Calculations on Gd2AuBi4 (P-4m2) with SevenNet-0 (machine-learned potential) (remark: without LO-TO splitting) yield a highest Γ-point phonon frequency of 113 cm-1.
Calculations on a 2D sheet of MoS2 (under an in-plane biaxial strain of -2%) with PBE yield a strain energy of 11.63 meV atom⁻¹ and a mean normal membrane stress (tension positive) of -2.995 N/m.
With r2SCAN, we obtain for CaF2 (Pnma) a calculated E_gap of 8.80 eV. In experiments on CaF2 (fluorite, Fm-3m), the band gap is 12.0 eV.
With PET-OMAD-S (machine-learned potential), we obtain for Fe2P-type Pt2Ge (under uniaxial strain of +1.5% in the [1-100] direction) an average volume per atom of 15.2 Å3/atom.
Calculations on Hf3ZrO8 (P-4m2) (+2.4% biaxial strain in the (001) plane, other dimensions held) with MS2 yield an electron effective mass m* of 0.92 m_e.
With SevenNet-0 (machine-learned potential), we obtain for Pb2TiSnO6 (Amm2) a frequency of the lowest Γ-point optical mode (negative values denote imaginary frequencies) of 40.72 cm-1.
Calculations on Al3PAs2 (I-4m2) (under uniaxial strain of +2.4% in the [001] direction) with HSE06@PBE yield a calculated E_gap of 2.05 eV.
Calculations on cubic spinel ZnAl2S4 (under uniaxial strain of +0.8% in the [110] direction) with PBE+rVV10L yield an electron effective mass m* of 0.38 m_e.
Calculations on CdZn3Se4 (P3m1) with PET-OMat-S (machine-learned potential) (remark: without LO-TO splitting) yield a highest Γ-point phonon frequency of 224 cm-1.
With revPBE, we obtain for Ti (Im-3m) an average volume per atom of 17.6 Å3/atom. Experiment gives Ti (Im-3m) a volume of 17.68 Å³/atom (298 K, diffraction).
Calculations on ScTaO4 (P21/c) ((001) plane strained biaxially by -1.2%) with PET-OMat-S (machine-learned potential) yield an average volume per atom of 11.8 Å3/atom.
With r2SCAN, we obtain for CsRe2P2 (I4/mmm) (in the unit cell of CsMn2P2) a DOS within ~0.2 eV of EF of 0.645 states/eV per atom.